GeO₂ (space group P4₁2₁2) by LDA → V/N 13.8 Å3/atom [measured: GeO2 (P42/mnm): volume = 9.26 Å³/atom (diffraction)]